Calculated properties

Y3Pd7As4 [C2/m] / r²SCAN / K0: 132 GPa
Sn2GeO6 [P42/mnm] / r²SCAN / K0: 220 GPa
C2Te2F6 [P21/c] / r²SCAN+rVV10 / K0: 10 GPa
Hf2Ge [Pnma] / r²SCAN / K0: 134 GPa
InGa2AlO6 [C2/m] / r²SCAN+rVV10 / K0: 153 GPa
Tl2BaSnTe4 [I-42m] / r²SCAN+rVV10 / K0: 25 GPa
PrAgAl [Imm2] / r²SCAN / K0: 68 GPa
Tl2Ni3S4 [Fmmm] / r²SCAN / K0: 33 GPa
vysotskite (PdS) [P42/m] / r²SCAN / K0: 124 GPa
Ti6SiC4 [Cmcm] / r²SCAN / K0: 205 GPa
Zr5Sn5O14 [P1] / r²SCAN+U+rVV10 / K0: 91 GPa
Hg2CdSeS2 [Cm] / r²SCAN / K0: 56 GPa
Y7InMo8F48 [R-3] / r²SCAN+U / K0: 8 GPa
Dy4HgSe2 [R-3m] / r²SCAN+rVV10 / K0: 71 GPa
Y2AsS [R-3m] / r²SCAN+rVV10 / K0: 91 GPa
Ba3Ge2Se7 [P21/c] / r²SCAN+rVV10 / K0: 33 GPa
ordered Mg0.75Cd0.25Se [P-43m] / r²SCAN / K0: 50 GPa
CaAl2Se2S2 [Fddd] / r²SCAN / K0: 43 GPa
Zr2Au3 [P4/nmm] / r²SCAN+rVV10 / K0: 158 GPa
Sr5Sn2Bi [I4/mcm] / PBEsol / K0: 29 GPa
CaPtCu [Pnma] / r²SCAN+rVV10 / K0: 97 GPa
RbInH2 [Cmcm] / r²SCAN+rVV10 / K0: 17 GPa
skutterudite Co2Ge3S3 [R-3] / r²SCAN / K0: 119 GPa
Sr4Ca3CdCo4(PO4)8 [P1] / r²SCAN+U / K0: 86 GPa
Zn2WO4 [C2/c] / r²SCAN+U / K0: 92 GPa
GdNbO4 [C2/c] / r²SCAN+rVV10 / K0: 151 GPa [lab value: bulk modulus = 164 GPa (powder, high-pressure X-ray diffraction)]
Sr3Ga2O6 [R3] / r²SCAN / K0: 85 GPa
Hf2ZnAl3 [R-3m] / r²SCAN / K0: 128 GPa
HfMn2Ga5 [I4/mmm] / r²SCAN / K0: 99 GPa
ordered Hf0.75Zr0.25C [Pm-3m] / PBEsol / K0: 246 GPa
manganochromite (MnCr2O4) / r²SCAN+U / K0: 187 GPa [lab value: bulk modulus = 212 GPa (powder, 300 K, synchrotron XRD in helium-loaded diamond-anvil cell)]
La9As5O5 [P4/n] / r²SCAN+rVV10 / K0: 80 GPa